| Compound | Symmetry | System | Functional | Result | expt. |
|---|---|---|---|---|---|
| WSe3 | P4/ncc | biaxial ε_∥ = -3%, (001) plane | DFT-PBEsol | computed smallest direct gap 0.242 eV | - |
| InAlPSb | R3m | - | DFT (LDA) | average volume per atom 26.8 Å3/atom | - |
| CsCl-type MnHg | - | biaxial ε_∥ = +1.5%, (111) plane | MACE-MPA-0 (machine-learned potential) | strain-induced change in total energy 3.928 meV atom⁻¹; mean biaxial stress (tension positive) 2.229 GPa | - |
| Cs4HgP2 | R-3m | - | PET-OMAD-S (machine-learned potential) | average volume per atom 42.9 Å3/atom | - |
| AuAgCd2 | Pmm2 | - | DFT (LDA) | electronic density of states at the Fermi level N(E_F) 0.252 states/eV per atom; average electron speed at the Fermi level 13.34 10⁵ m/s | - |
| thortveitite-type Mg2As2O7 | - | biaxial ε_∥ = -1.5%, (010) plane | DFT-PBEsol | average volume per atom 11.9 Å3/atom | unstrained Mg2As2O7 (C2/m): volume = 11.77 Å³/atom (diffraction) |
| tetragonal LiInO2 | - | +3.6% biaxial (001) strain at constant perpendicular cell length | DFT-PBEsol | strain-induced change in total energy 24.42 meV atom⁻¹; mean biaxial stress (tension positive) 9.376 GPa | - |
| SrCaTiSnO6 | I-4 | biaxial ε_∥ = -1%, (100) plane | PET-OMat-S (machine-learned potential) | strain-induced change in total energy 2.467 meV atom⁻¹; mean biaxial stress (tension positive) -3.171 GPa | - |